compound & symmetry & system & method & remark & result & lab value \\
\hline
Te2MoO9 & Cmmm, orthorhombic & - & MACE-MPA-0 (machine-learned potential) & - & GH 91.10 GPa; Young's modulus (Voigt–Reuss–Hill average) 222.1 GPa; VRH Poisson's ratio 0.219; polycrystalline longitudinal elastic wave velocity vl 7.473 km/s; transverse acoustic velocity vT in polycrystalline form 4.483 km/s; Debye temperature from elastic wave velocities 597.2 K & - \\
Zr3WGe3Si5 & P2, monoclinic & - & PET-OMAD-S (machine-learned potential) & - & bulk modulus B 137 GPa & - \\
Ca2MgPbGe2 & P-4m2, tetragonal & - & DFT-PBE & - & second-order elastic constant C44 9.58 GPa & - \\
GeZr2O6 & C222, orthorhombic & - & DFT-PBE & doubtful & hole effective mass mh* harmonically averaged over directions 3.269 m_0 & - \\
LaY4N5 & R-3m, rhombohedral & biaxially strained by +2% in the (0001) plane, cell otherwise fixed & PET-MAD-S 1.6 (machine-learned potential) & - & strain-induced change in total energy 13.48 meV per atom; mean in-plane stress σ∥ (positive = tensile) 6.758 GPa & - \\
TaGeSi & P4mm, tetragonal & - & DFT-PBEsol & - & average DOS within approximately ±0.4 eV of the Fermi level 0.281 states/eV per atom & - \\
CoPtGeSi & Pmn2_1, orthorhombic & - & MACE-MPA-0 (machine-learned potential) & without LO-TO splitting & maximum zone-center phonon frequency (no LO-TO splitting) 413 cm^-1 & - \\
beta-brass (CuZn) & Pm-3m & - & DFT (LDA) & - & atomic volume 11.9 A^3/atom & volume = 12.77 Å³/atom (diffraction) \\
Mn2ZnAl & P4/mmm & - & SCAN & - & net magnetic moment μ 1.47 μB per atom & - \\
indium monosulfide (InS) & Fm-3m, cubic & - & DFT-PBEsol & without LO-TO splitting & maximum zone-center phonon frequency (no LO-TO splitting) 133 cm^-1 & InS (Pnnm): highest zone-centre phonon = 317.6 cm⁻¹ (single crystal, 300 K, Raman scattering) \\
RuCo2PtAl4 & Cmmm, orthorhombic & -1% (001) biaxial strain & SevenNet-0 (machine-learned potential) & - & atomic volume 12.8 A^3/atom & - \\
K3Eu2AuAs2 & P63/mmc & - & PBE+U & - & largest atomic spin magnetic moment 6.830 μB & - \\